DFT results

RuIr2Si2 (P-3m1) by DFT (r2SCAN) → mean atomic volume 14.0 A^3/atom
CaSeO3 (P21/c) by r2SCAN+rVV10 → mean atomic volume 13.9 A^3/atom
CaY2O4 (Fd-3m) by hybrid DFT (HSE06) → mean atomic volume 15.7 A^3/atom
Ta2NbTe6 (C2/m) by r2SCAN+D4 → exfoliation energy per unit area 21.9 meV/Å^2, exfoliation energy excluding the vdW contribution 8.78 meV/Å^2
Ca7Sn16TcO32 (Cm) by DFT (r2SCAN) → calculated bandgap 1.44 eV
Sc5SbS4 (Immm) by DFT (r2SCAN) → net magnetic moment μ 0.00 μ_B/atom
Sr3MgGa8(SeO3)16 (P1) by hybrid DFT (HSE06) → calculated band gap including spin-orbit coupling 5.63 eV, density 4.54 g/cm³, formation energy with respect to competing phases 14 meV/atom
Ca5Au2(111) surface (C2/c) by DFT (r2SCAN) → workfunction 2.71 eV
Ca2AlTiSi2O9F (P1) by r2SCAN+U, scaled to measurement → r2SCAN+U-derived photon energy of Mn(II) emission 2.03 eV
Ca2Ge3O8 (C2/m) by a hybrid's calculation of manganese's light (HSE06 ΔSCF on r2SCAN+U's structure, scaled to measurement) → photon energy of Mn(II) emission 2.1 eV
Mg2Fe2Ge2N (C2/m), non-spin-polarized by DFT (r2SCAN) → heat of formation -0.07 eV atom⁻¹
Sc6SiS5 (C2/m) by r2SCAN+rVV10 (remark: 100% if the elements aren't told apart) → Wulff area ratio A_{hkl}/A_total for the dominant form 67 %